Calculated properties

monoclinic Ga4AlInAs2Sb4 in #5 by PET-OMAD-S (machine-learned potential) → longitudinal speed of sound in a polycrystal 4.067 km/s, transverse speed of sound in a polycrystal 2.267 km/s, elastic Debye temperature 249.0 K
orthorhombic Ca3GeO in #74 by MACE-MPA-0 (machine-learned potential) → volume 21.7 Å³/atom; vs observed: Ca3GeO (Pm-3m): volume 21.14 Å³/atom (diffraction)
La2Au4Zn2GaSn in C222 by AM05 (remark: doubtful: it includes the strain energy of another functional's geometry) → formation energy -0.60 eV/atom
cubic RuIr3 in #221 by r²SCAN+SOC → density of states within about 0.2 eV of the Fermi level 0.912 states/eV per atom, mean Fermi velocity 6.130 10⁵ m/s, energy relative to the I4/mmm structure 1.21 meV/atom
trigonal HfSn4S3Se7 in #156 by r²SCAN+D3(BJ) → lattice constant a 3.761 Å, lattice constant c 30.70 Å, density 5.752 g/cm³, mean distance to the nearest neighbour 2.652 Å
MnNbAl in P63/mmc, on the lattice of TiNbAl by TM (remark: doubtful) → density of states within about 0.2 eV of the Fermi level 0.696 states/eV per atom
zinc blende gallium phosphide in #216 by AFQMC → bulk modulus 96 GPa; vs observed: bulk modulus 88.2 GPa (zincblende, ultrasonic)
tetragonal Cs2HgS2 in #139 by BEEF-vdW → lowest optical phonon at the zone centre (negative if imaginary) 20.17 cm⁻¹
cubic aluminum niobate in #216, at 8 GPa by LDA → volume 21.6 Å³/atom
orthorhombic Ti2Rh2Co3Ni in #69, +1.2% uniaxial strain along [001] by GGA-PBEsol → density of states within about 0.2 eV of the Fermi level 1.136 states/eV per atom, energy relative to the unstrained cell 1.332 meV/atom, uniaxial stress, positive in tension 2.761 GPa
rhombohedral ordered Cd0.25Zn0.75O in #160, -2.4% biaxial strain in the (11-20) plane, other dimensions held by GGA-PBEsol → mean in-plane stress, positive in tension -7.711 GPa
rhombohedral gallium nitride in #160, on the lattice of AlN by HSE → calculated band gap 3.72 eV; vs observed: unstrained GaN (P63mc): band gap 3.42 eV (direct)
Ca3As2 in P-3m1 by PBEsol+D3 (remark: doubtful: it includes the strain energy of another functional's geometry) → formation energy -1.25 eV/atom
trigonal Ge3S2Te in #164 by r²SCAN+rVV10 → calculated smallest direct gap 0.211 eV
cubic Ba2CrSbO6 in #225, -0.75% biaxial strain in the (111) plane by PET-OMat-S (machine-learned potential) → lowest optical phonon at the zone centre (negative if imaginary) 123.2 cm⁻¹
hexagonal YCu2Al3 in #191, +4.5% shear strain between [0001] and [11-20] by r²SCAN → mean distance to the nearest neighbour 2.591 Å, shortest distance from Cu to its first shell of neighbours 2.487 Å, longest distance from Cu to its first shell of neighbours 2.582 Å